DFT results

| compound | symmetry | functional | cell volume per atom [Å3/atom] | experiment |
|---|---|---|---|---|
| Na₂YBiSb | P4/nmm | DFT-PBEsol | 28.6 | - |
| alpha-SnO | P4/nmm | PBEsol+D3(BJ) | 16.2 | volume = 18.13 Å³/atom (296 K, diffraction) |